DFT results

A-type Y2O3 in P-3m1, Gd substituting for Y, 1 in 18 by HSE06 hybrid DFT → calculated widest DOS gap near the Fermi level E_F 5.751 eV, calculated energy gap between occupied and unoccupied states 5.751 eV, total spin magnetic moment of the cell 7 μ_B, maximum spin magnetic moment on a single atom 6.910 μ_B; vs experiment: undoped Y2O3 (Ia-3): band gap = 5.6 eV (approximate)
InGa3Al2As6 in C2, (100) surface, 12.1 Å film by HSE06 hybrid DFT → average nearest-neighbor distance ⟨d_NN⟩ 2.458 Å, slab thickness between the outermost nuclei 10.92 Å, smallest interatomic separation 2.425 Å
(100)-oriented ordered GaP0.2As0.8 surface in I-4m2, 6.0 Å film by GGA-PBEsol → ionization potential (IP) 5.1 eV
Y2NbVO8 in I-4m2 by r2SCAN meta-GGA → enthalpy of mixing ΔH_mix from the I41/amd end members YVO4 and YNbO4 0.740 meV/atom
IrCo6 in P-6m2, Co-site Pd (site 4 of 7), 8.33% Pd by HSE06 hybrid DFT → DOS near E_F (about ±0.4 eV) 0.355 states/eV per atom, spin polarisation of the electronic states near the Fermi level -9.23 %, total spin magnetic moment of the cell 22.61 μ_B, maximum spin magnetic moment on a single atom 2.232 μ_B
(101)-oriented Ir8Pt surface in I4/mmm, 6.9 Å film by r2SCAN meta-GGA → E_surf 3.0 J m⁻²
Mg3Rh3In in R-3m, Co substituting for Rh, 16.7% Co by r2SCAN meta-GGA → DOS near E_F (about ±0.4 eV) 0.438 states/eV per atom
(11-20)-oriented ordered Cs1.5Rb0.5NaAs surface in P3m1, 10.8 Å film by HSE06 hybrid DFT → calculated bandgap 0.6 eV
Li2HfCl6 (lithium hexachlorohafnate) in R-3, nanosheet, 1 layer by HISS → calculated bandgap 6.4 eV
(11-20)-oriented Sc2AsSe surface in R-3m, 9.5 Å film by r2SCAN+SOC → DOS near E_F (about ±0.2 eV) 0.487 states/eV per atom
MgInGaO4 in Imma, In-site Zn, 1 in 4 by optB88-vdW → total spin magnetic moment of the cell 1 μ_B, maximum spin magnetic moment on a single atom 0.181 μ_B
(001)-oriented Ti4CSb2 surface in I4/mmm, 14.0 Å film by r2SCAN meta-GGA → E_surf 0.7 J m⁻²
CsHg2TlSe4 in I222 by GGA-PBEsol (remark: doubtful) → directionally averaged hole effective mass (harmonic mean) 1.091 mₑ
(100)-oriented Ti6RhCu surface in I4/mmm, 8.5 Å film by HISS (remark: doubtful: it includes the strain energy of another functional's geometry) → E_surf 2.0 J m⁻²
Na2PdCl6 (sodium hexachloropalladate) in R-3, nanosheet, 2 layers by TASK → ionization potential (IP) 8.3 eV
wolframite-type nickel(II) molybdate, Mo-site Ti, 1 in 8 by HSE06 hybrid DFT (remark: not the ground state; doubtful) → calculated widest DOS gap near the Fermi level E_F 1.115 eV; vs experiment: undoped NiMoO4 (P2/c): band gap = 1.7 eV (polycrystal, 295 K, optical reflectance edge)
Sc6As5Te in C2/m, neutral Te antisite on the Sc site (site 2 of 2), 36-atom cell, from the pure elements by PET-OMat-S (machine-learned potential) → defect formation energy 5.0 eV
ZrNi2Si, (10-10) film, about 10 Å thick (on the ordered crystal's own axes), with Ru for the outermost Ni by GGA-PBEsol → work function Φ 4.1 eV
LaPd3S4 in Pm-3n, neutral S antisite on the Pd site, 32-atom cell, from the pure elements by PET-OMat-S (machine-learned potential) → defect formation energy 1.8 eV
Zr3FeAl3Si2 in P31m, neutral Si monovacancy, 27-atom cell, from the pure elements by GGA-PBEsol → defect formation energy 2.5 eV
Rb2VCl4Br2 in I4/mmm by mBEEF → DOS near E_F (about ±0.2 eV) 0.534 states/eV per atom, spin polarisation of the electronic states near the Fermi level 100 %, maximum spin magnetic moment on a single atom 1.210 μ_B
MgCuO2 in Cmme, neutral Mg monovacancy, 32-atom cell, from the pure elements by HSE06 hybrid DFT (remark: doubtful: it includes the strain energy of another functional's geometry) → defect formation energy 5.8 eV
ordered In0.5Al0.125Ga0.375S0.75Se0.25, nanosheet by PET-OMat-S (machine-learned potential) → alloy formation energy referenced to the corresponding In2Ga2S3Se and In2Al2S3Se sheets -2.987 meV/atom
Lu2S2Te in Immm, (010) surface, 5.2 Å film by SG4 (remark: doubtful: it includes the strain energy of another functional's geometry) → E_surf 0.4 J m⁻²
Ta2Nb2Mn in I4/mmm by TM → DOS near E_F (about ±0.2 eV) 0.824 states/eV per atom
ordered Sc0.5Ga0.25Al0.25N in I-4 by HSE06 hybrid DFT → calculated widest DOS gap near the Fermi level E_F 3.994 eV, calculated energy gap between occupied and unoccupied states 3.994 eV
ScHfRuCo in F-43m, Ir substituting for Co, 1 in 8 by DFT-LDA (remark: doubtful: it includes the strain energy of another functional's geometry) → energy of substitution -1.0 eV
Pd3Pt3AlIn in C2/m by HSE06 hybrid DFT → calculated bandgap 0.0 eV
Nb2CN in Cmc21, (110) surface, 4.1 Å film by r2SCAN+SOC (remark: doubtful: it includes the strain energy of another functional's geometry) → E_surf 2.5 J m⁻²
ordered Mg2.5Zn0.5In in C2/m, neutral Zn antisite on the Mg site (next to 8 Mg and 4 Zn), 32-atom cell by HSE12 → DOS near E_F (about ±0.4 eV) 0.318 states/eV per atom
MgAgCuIn in F-43m, In-site Au, 1 in 8 by DFT-LDA (remark: doubtful: it includes the strain energy of another functional's geometry) → energy of substitution -0.6 eV
(001)-oriented Ag4SnSe5 surface in I4/m, 10.9 Å film by HSE06 hybrid DFT → calculated bandgap 0.0 eV